SevenNet-0 (machine-learned potential) run on bismuth ferrite [R-3c, no. 167] finished: cell volume per atom = 12.2 A^3/atom [observed: BiFeO3 (R3c): volume = 12.48 Å³/atom (diffraction)]